PET-OMat-S (machine-learned potential) gives SnPd2AgAu2 [P-4m2, No. 115] a volume per atom of 20.7 A^3/atom.
GGA-PBEsol predicts that GaSc2N3 [P-3m1, No. 164] (-0.5% biaxial strain in the (0001) plane) has a volume per atom of 10.5 A^3/atom.
GGA-PBEsol gives AlAsO4 [P3_121, No. 152] (-0.75% biaxial strain in the (0001) plane) a volume per atom of 13.7 A^3/atom. Experimentally, unstrained AlAsO4 (P3121) has a volume of 13.68 Å³/atom (diffraction).
HSE gives Al2In3P5 [R3m, No. 160] a volume per atom of 23.5 A^3/atom.
PET-MAD-S 1.6 (machine-learned potential) predicts that zircon-type VScO4 [I4_1/amd, No. 141] has a volume per atom of 11.8 A^3/atom. In experiments on VScO4 (I41/amd), the volume is 11.79 Å³/atom (296 K, diffraction).
r2SCAN+D3(BJ)+SOC gives ZnZr2N [Cmcm, No. 63] a volume per atom of 15.4 A^3/atom.
r2SCAN+D4 predicts that Al5P3Sb2 [I-4m2] has a volume per atom of 23.6 A^3/atom.
GGA-PBEsol gives CdMg2O3 [P-3m1, No. 164] (at 6 GPa) a volume per atom of 10.2 A^3/atom.
r²SCAN gives MnIrTe [F-43m] a volume per atom of 19.5 A^3/atom.
r2SCAN-L predicts that SrC2 [C2/m, No. 12] has a volume per atom of 19.1 A^3/atom. Experimentally, SrC2 (I4/mmm) has a volume of 19.09 Å³/atom (diffraction).
r²SCAN predicts that Rh2Cu3Al3 [P-62m] has a volume per atom of 13.5 A^3/atom.
rev-vdW-DF2 gives NbTaCSe2 [P3m1, No. 156] a volume per atom of 17.5 A^3/atom.
SG4 gives ZnCaSi [Imma, No. 74] a volume per atom of 18.2 A^3/atom.
optB88-vdW gives In4PAs2Sb [P-4m2, No. 115] a volume per atom of 30.3 A^3/atom.
PET-OMat-S+D3(BJ) (machine-learned potential) gives ZnYNS [R-3m, No. 166] a volume per atom of 17.0 A^3/atom.
GGA-PBEsol gives MgLa2N2 [I4/mmm] a volume per atom of 18.9 A^3/atom.
GAM predicts that YW5 [P2/m] has a volume per atom of 17.2 A^3/atom.
r²SCAN gives Ti6O [P-31m, No. 162] (-2% biaxial strain in the (11-20) plane) a volume per atom of 14.9 A^3/atom. When unstrained Ti6O (P-31m) is measured, the volume is 15.43 Å³/atom (diffraction).
r²SCAN predicts that ZnCd2MgSe4 [R3m, No. 160] has a volume per atom of 26.6 A^3/atom.
rMS-RPBEl predicts that Au2SnSb [R-3m] (+0.75% biaxial strain in the (11-20) plane) has a volume per atom of 22.9 A^3/atom.
SCAN+rVV10 gives AlN [Fm-3m] (+1.2% biaxial strain in the (001) plane) a volume per atom of 8.3 A^3/atom. When unstrained AlN (P63mc) is measured, the volume is 10.43 Å³/atom (diffraction).
PET-OMat-S (machine-learned potential) gives Ce2N2S [P-3m1, No. 164] a volume per atom of 17.9 A^3/atom.
r²SCAN predicts that Hf2La2O7 [C2/m, No. 12] has a volume per atom of 17.9 A^3/atom.
r²SCAN predicts that Rb2TaNbO6 [Imm2] has a volume per atom of 13.5 A^3/atom.
HISS predicts that Ni2AuGa [P4/mmm] has a volume per atom of 12.8 A^3/atom.
r²SCAN gives W5MoNb6 [Imm2, No. 44] a volume per atom of 16.7 A^3/atom.
MACE-MPA-0 (machine-learned potential) gives SnY2S4 [C2/m, No. 12] a volume per atom of 27.0 A^3/atom.
GGA-PBEsol gives Cu2AgIr [P4/mmm, No. 123] (at 10 GPa) a volume per atom of 12.8 A^3/atom.
SevenNet-0 (machine-learned potential) gives In4P3N [Cm, No. 8] a volume per atom of 23.7 A^3/atom.
LDA gives In2MgRh3 [P-3m1, No. 164] a volume per atom of 15.2 A^3/atom.
BEEF-vdW predicts that ZnPtV4 [P4/mmm, No. 123] has a volume per atom of 14.1 A^3/atom.
PET-OMat-S (machine-learned potential) gives Rh2RuTi3 [P4/mmm, No. 123] a volume per atom of 14.8 A^3/atom.